1. N3Nb2Zr (P-62m): PBE volume 11.1 Å³ per atom
2. ordered CoGe1.75Si0.25 (C2), -1.5% uniaxial strain along [100]: PET-OMat-S (machine-learned potential) volume 14.3 Å³ per atom
3. T1-phase NaNbO3: MACE-MPA-0 (machine-learned potential) volume 12.4 Å³ per atom; vs lab value: NaNbO3 (Pbcm): volume 11.88 Å³/atom (diffraction)
4. MoN8Nb7 (Pmmm): MACE-MPA-0 (machine-learned potential) volume 11.0 Å³ per atom
5. Br2Cl3F3 (Cm), +1.5% biaxial strain in the (001) plane: PET-MAD-S 1.6+D3(BJ) (machine-learned potential) volume 22.9 Å³ per atom
6. ordered W0.5Mo0.5 (R-3m), at 12 GPa: PBEsol volume 15.3 Å³ per atom
7. CoKO7P2 (P-1): PBE+U volume 13.4 Å³ per atom
8. ordered YIn0.5Ga0.5O3 (R3): PBEsol volume 12.7 Å³ per atom